HISS predicts that CuPbBi (F-43m) (at 3 GPa) has a density of states N(E) averaged over approximately E_F ± 0.2 eV of 0.147 states/eV per atom.
revTPSS predicts that TaPd2Pt (P4/mmm) (on the lattice of VPd2Pt) has a density of states N(E) averaged over approximately E_F ± 0.2 eV of 1.331 states/eV per atom and an average band velocity magnitude at E_F of 2.447 10⁵ m/s.
r²SCAN gives In3BSbPAs2 (Cm, #8) a density of states N(E) averaged over approximately E_F ± 0.2 eV of 0.056 states/eV per atom.
r²SCAN+SOC gives VIr (Pm-3m) a density of states N(E) averaged over approximately E_F ± 0.2 eV of 1.017 states/eV per atom, a largest local magnetic moment (spin contribution) of 1.482 Bohr magnetons and a maximum on-site orbital magnetic moment (absolute value) of 0.052 Bohr magnetons.
BLYP gives Pd3Si2 (R-3m, #166) (+2.4% biaxial (0001) strain at constant perpendicular cell length) a density of states N(E) averaged over approximately E_F ± 0.2 eV of 0.470 states/eV per atom.
LDA gives InCu5 (C2/m, #12) (+3% biaxial (001) strain at constant perpendicular cell length) a density of states N(E) averaged over approximately E_F ± 0.2 eV of 0.300 states/eV per atom, a strain energy per atom of 25.18 meV/atom and a half-trace of the in-plane stress tensor (compression negative) of 9.811 GPa.
r²SCAN+SOC predicts that alpha-Ta2C (P-3m1, #164) ((11-20)-plane biaxial strain: +1.6%) has a density of states N(E) averaged over approximately E_F ± 0.2 eV of 0.184 states/eV per atom, a strain energy per atom of 11.73 meV/atom and a half-trace of the in-plane stress tensor (compression negative) of 8.422 GPa.
r²SCAN+SOC gives L12-ordered Pt3Cr a density of states N(E) averaged over approximately E_F ± 0.2 eV of 1.196 states/eV per atom, a largest local magnetic moment (spin contribution) of 3.214 Bohr magnetons and a maximum on-site orbital magnetic moment (absolute value) of 0.151 Bohr magnetons. As measured, it has an ordered moment of 2.88 μB (for Cr, polarized neutron diffraction).
SCAN predicts that GaPt3 (Pm-3m, #221) (using the Pt3Sn cell parameters) has a density of states N(E) averaged over approximately E_F ± 0.2 eV of 0.578 states/eV per atom and an average band velocity magnitude at E_F of 3.490 10⁵ m/s.
r²SCAN predicts that Zn2Au3Ta (P4/mmm, #123) has a density of states N(E) averaged over approximately E_F ± 0.2 eV of 0.331 states/eV per atom, a polarization-averaged intraband plasma energy of 6.797 eV, an ω_p (basal plane) of 7.482 eV, a Drude plasma energy ħω_p along the c axis of 5.159 eV, a direction-averaged resistivity scaling figure of merit (ρ_0λ) of 10.17 10⁻¹⁶ Ω m² and an in-plane ρλ product of 8.406 10⁻¹⁶ Ω m².
r²SCAN gives GaZr6Si (P-6m2, #187) a density of states N(E) averaged over approximately E_F ± 0.2 eV of 0.572 states/eV per atom.
LDA predicts that CoGe2 (Pnnm, #58) has a density of states N(E) averaged over approximately E_F ± 0.2 eV of 0.553 states/eV per atom.
LDA gives Ni5Hf (Cmmm, #65) (remark: doubtful: the average over energy may be far from the value at the Fermi level itself, and can even change the other way) a density of states N(E) averaged over approximately E_F ± 0.2 eV of 1.017 states/eV per atom.
OFR2 gives VWTiC3 (P3m1, #156) ((10-10)-plane biaxial strain: -0.5%) a density of states N(E) averaged over approximately E_F ± 0.2 eV of 0.479 states/eV per atom.
MS2 gives NiAs-type VP (initial structure: NiAs type) a density of states N(E) averaged over approximately E_F ± 0.2 eV of 0.564 states/eV per atom.
r²SCAN predicts that HgScAu2Si2 (P-6m2) (+4.5% biaxial strain in the (0001) plane) has a density of states N(E) averaged over approximately E_F ± 0.2 eV of 0.292 states/eV per atom, a strain energy per atom of 37.96 meV/atom and a half-trace of the in-plane stress tensor (compression negative) of 6.525 GPa.
HSE predicts that Hf3C2P (P-3m1) has a density of states N(E) averaged over approximately E_F ± 0.2 eV of 0.153 states/eV per atom.
rev-vdW-DF2 predicts that LaGe2 (R-3m, #166) has a density of states N(E) averaged over approximately E_F ± 0.2 eV of 0.595 states/eV per atom and an average band velocity magnitude at E_F of 4.609 10⁵ m/s.
SOGGA gives B2NP (R3m, #160) a density of states N(E) averaged over approximately E_F ± 0.2 eV of 0.036 states/eV per atom.
GGA-PBEsol predicts that IrIn6 (P4/mmm) (-3% biaxial strain in the (001) plane, other dimensions held) has a density of states N(E) averaged over approximately E_F ± 0.2 eV of 0.476 states/eV per atom and a half-trace of the in-plane stress tensor (compression negative) of -4.980 GPa.
GGA-PBEsol predicts that Ga2Cu2YLa (P-3m1, #164) has a density of states N(E) averaged over approximately E_F ± 0.2 eV of 0.862 states/eV per atom, a Hill-averaged shear modulus G_H of 34.84 GPa, an isotropic Young's modulus in the Voigt–Reuss–Hill (VRH) scheme of 91.52 GPa, an elastic stiffness c11 of 152.2 GPa, an elastic stiffness c12 of 61.65 GPa and an elastic stiffness c13 of 57.36 GPa.
LAK gives GaRh2BaAs (I4mm, #107) ((100)-plane biaxial strain: -0.5%) a density of states N(E) averaged over approximately E_F ± 0.2 eV of 0.257 states/eV per atom.
AM05+SOC gives Heusler Co2FeGe (Fm-3m, #225) a density of states N(E) averaged over approximately E_F ± 0.2 eV of 1.106 states/eV per atom, a largest local magnetic moment (spin contribution) of 2.789 Bohr magnetons and a maximum on-site orbital magnetic moment (absolute value) of 0.073 Bohr magnetons.
TPSS predicts that CoRuZrSc (P4mm, #99) ((100)-plane biaxial strain: +1.2%) has a density of states N(E) averaged over approximately E_F ± 0.2 eV of 0.433 states/eV per atom and an average band velocity magnitude at E_F of 3.335 10⁵ m/s.
HSE gives BaGa3Mg (I4mm) a density of states N(E) averaged over approximately E_F ± 0.2 eV of 0.340 states/eV per atom.
HISS predicts that Pd7V (I4/mmm, #139) (uniaxially strained by -1% along [110]) has a density of states N(E) averaged over approximately E_F ± 0.2 eV of 0.385 states/eV per atom, a strain energy per atom of 1.003 meV/atom and a σ_uniaxial (tensile > 0) of -2.295 GPa.
r²SCAN gives Al4Cu2AgIr (P3m1, #156) a density of states N(E) averaged over approximately E_F ± 0.2 eV of 0.220 states/eV per atom.
LDA gives CdAl4N4Te (R3m) a density of states N(E) averaged over approximately E_F ± 0.2 eV of 0.148 states/eV per atom.
LDA+SOC gives Ru2LaSiAs (I4mm, #107) (+1% biaxial (001) strain at constant perpendicular cell length) a density of states N(E) averaged over approximately E_F ± 0.2 eV of 0.457 states/eV per atom.
GGA-PBEsol gives RhNb2 (I4/mcm, #140) a density of states N(E) averaged over approximately E_F ± 0.2 eV of 0.806 states/eV per atom, a Hill-averaged shear modulus G_H of 66.85 GPa, an isotropic Young's modulus in the Voigt–Reuss–Hill (VRH) scheme of 182.0 GPa, an elastic stiffness c11 of 315.6 GPa, an elastic stiffness c12 of 180.5 GPa and an elastic stiffness c13 of 151.3 GPa.
GGA-PBEsol predicts that Y3Zr (Pmm2) has a density of states N(E) averaged over approximately E_F ± 0.2 eV of 1.694 states/eV per atom, an average band velocity magnitude at E_F of 2.167 10⁵ m/s, a polarization-averaged intraband plasma energy of 3.470 eV and a direction-averaged resistivity scaling figure of merit (ρ_0λ) of 12.54 10⁻¹⁶ Ω m².
r²SCAN+D3(BJ) predicts that In2Y2S (R-3m, #166) ((0001)-plane biaxial strain: +1%) has a density of states N(E) averaged over approximately E_F ± 0.2 eV of 0.582 states/eV per atom, a strain energy per atom of 1.440 meV/atom and a half-trace of the in-plane stress tensor (compression negative) of 0.862 GPa.